## Sn2HfTiO6 [Pmm2, #25]
PBE results
volume per atom: 14.0 Å³/atom

## β-Sn3N4 [P63/m, #176]
PBEsol results
remark: without LO-TO splitting
highest optical phonon frequency at Γ: 763 1/cm

## Al2SiO5 [C2/c, #15]
r2SCAN results
closest interatomic contact involving aluminum: 1.784 Å

## Ta3Nb2C5 [C2/m, #12]
PBEsol results
N(E) within ~0.2 eV of E_F: 0.341 states/eV per atom

## In4Te2SeS [P3m1]
HSE06@PBE results
calculated band gap: 0.74 eV

## Pt [Fm-3m, #225], -1.5% (001) biaxial strain
rev-vdW-DF2 results
calculated band gap: 0.00 eV
measured: unstrained Pt (Fm-3m): band gap 0 eV (a metal, no gap)

## In4TeSeS2, sheet
HSE06@PBE results
remark: doubtful
E_vac − E_VBM: 6.06 eV

## AlB5N6 [R32], -1% biaxial strain in the (0001) plane
LDA results
directional harmonic mean hole mass ⟨1/m_h*⟩⁻¹: 0.961 m0

## Pb2ScTaO6 [P4/mmm], on the lattice of Ba2ScTaO6
LDA results
lowest zone-center optical phonon frequency (negative if imaginary): -150.6 1/cm
average ε_∞: 7.129

## ZrTi4N5 [Immm], +2% biaxial strain in the (001) plane
r2SCAN results
lattice parameter a: 3.112 Å
length of lattice vector b: 4.422 Å
unit-cell parameter c: 15.08 Å
calculated density: 5.645 g/cm³
mean NN distance: 2.144 Å
shortest N–neighbor distance in the first coordination shell: 2.123 Å

## YScAl2O6 [I-42m, #121]
PBE results
remark: doubtful: it includes the strain energy of another functional's geometry
ΔH_f: -3.16 eV per atom

## Pt2Cu3 [I4/mmm]
PBE results
calculated density: 14.38 g/cm³
mean NN distance: 2.568 Å
lattice parameter a: 2.760 Å
⟨d_NN⟩ (Cu site, 12-fold coordination): 2.626 Å

## Tl3Al [P-6m2, #187]
PBE results
remark: doubtful
N(E) within ~0.2 eV of E_F: 0.344 states/eV per atom

## Mg2HgIn2Pb [Pm], -1% biaxial strain in the (010) plane
MACE-MPA-0 (machine-learned potential) results
volume per atom: 25.3 Å³/atom

## cubic WO3
rSCAN results
volume per atom: 13.7 Å³/atom
measured: WO3 (P21/c): volume 13.24 Å³/atom (diffraction)

## Ru2GeSi [P21, #4]
MACE-MPA-0 (machine-learned potential) results
polycrystalline shear modulus in the Voigt-Reuss-Hill approximation: 98.67 GPa
Young's modulus (Voigt–Reuss–Hill average): 247.0 GPa
Poisson's ratio (Hill): 0.252
polycrystalline longitudinal sound velocity: 5.742 km/s
aggregate shear-wave velocity V_S: 3.308 km/s
elastic Debye temperature θ_D: 454.4 K

## TiMoCo6 [P-6m2, #187], +2.4% biaxial strain in (0001), no Poisson relaxation
PBEsol results
N(E) within ~0.2 eV of E_F: 1.022 states/eV per atom
E_strained − E_unstrained: 24.00 meV per atom
average in-plane normal stress (+ tensile, − compressive): 13.51 GPa

## Hf2SnGeO8 [Immm, #71], uniaxial strain ∥ [100]: -1.2%
PBEsol results
calculated E_g^dir: 2.035 eV

## AgCrSSe [R3m], at 6 GPa
PBEsol+U results
net magnetization: 0.75 μB per atom

## TiGeSi [C2/c, #15], +1.6% (001) biaxial strain
PET-MAD-S 1.6 (machine-learned potential) results
E_strained − E_unstrained: 4.795 meV per atom
average in-plane normal stress (+ tensile, − compressive): 3.091 GPa

## InAs [C2/m, #12]
LDA results
N(E) within ~0.2 eV of E_F: 0.507 states/eV per atom
mean Fermi velocity ⟨v_F⟩: 10.77 10⁵ m/s

## SnW2S3Se3, sheet
PBEsol results
N(E) within ~0.2 eV of E_F: 0.516 states/eV per atom

## NbW2MoSe8 [Pmm2], -1% uniaxial strain along [001]
GFN1-xTB (tight binding) results
E_strained − E_unstrained: 0.832 meV per atom
axial stress under uniaxial loading (tensile positive): -1.446 GPa

## Ba2LaCu3O7 [Pmmm, #47], uniaxial strain ∥ [001]: +3%
PBEsol results
volume per atom: 13.8 Å³/atom